## 3R delafossite YCuO2
DFT (PBE) results
atomic volume: 15.6 Å³ per atom

## A15 trimolybdenum silicide, (110) plane strained biaxially by -3%
DFT (PBEsol) results
atomic volume: 13.9 Å³ per atom
experiment: unstrained Mo3Si (Pm-3n): volume 14.61 Å³/atom (diffraction)

## Ti3MoRuCo (P4mm), (001) plane strained biaxially by -1%
MACE-MPA-0 (machine-learned potential) results
atomic volume: 14.4 Å³ per atom

## Mo3CrN4 (P2/m), (001) plane strained biaxially by +3%
PET-OMat-S (machine-learned potential) results
atomic volume: 10.0 Å³ per atom

## MgCd2S2Se (P3m1)
DFT-LDA results
atomic volume: 24.2 Å³ per atom

## AlNi (R-3m), (0001) plane strained biaxially by +4.5%
DFT (PBEsol) results
atomic volume: 13.0 Å³ per atom
experiment: unstrained AlNi (Pm-3m): volume 11.96 Å³/atom (diffraction)

## V3Mo (Fm-3m)
r2SCAN meta-GGA results
atomic volume: 13.8 Å³ per atom

## AlAsO4 (I-4), -1.6% biaxial strain in the (001) plane
MACE-MPA-0+D3(BJ) (machine-learned potential) results
atomic volume: 16.3 Å³ per atom
experiment: unstrained AlAsO4 (P3121): volume 13.66 Å³/atom (diffraction)

## Ti3Pt2CuAl6 (Imm2), +2% biaxial strain in the (010) plane
DFT-LDA results
atomic volume: 14.8 Å³ per atom

## CoPd (Pm-3m)
DFT (PBEsol) results
atomic volume: 12.9 Å³ per atom

## ordered Cd0.5Zn0.5O (R3m)
DFT (PBEsol) results
atomic volume: 13.9 Å³ per atom

## D023 zirconium trialuminide
PET-MAD-S 1.6 (machine-learned potential) results
atomic volume: 17.3 Å³ per atom
experiment: volume 17.26 Å³/atom (diffraction)

## VNbO4 (P-421m), -1.6% biaxial strain in the (110) plane
DFT (PBEsol) results
atomic volume: 10.5 Å³ per atom

## Fe2HfTiO6 (R3), at a pressure of 1.5 GPa
MACE-MPA-0 (machine-learned potential) results
remark: doubtful: it relaxed to a cell whose proportions differ from the given one's by over 8%
atomic volume: 11.5 Å³ per atom

## Pb2CoZnS4 (P4/mmm), at 2 GPa
DFT (PBEsol) results
atomic volume: 23.1 Å³ per atom

## Ru11Rh (Amm2), (010) plane strained biaxially by -1.2%
r²SCAN+D3(BJ) results
atomic volume: 13.1 Å³ per atom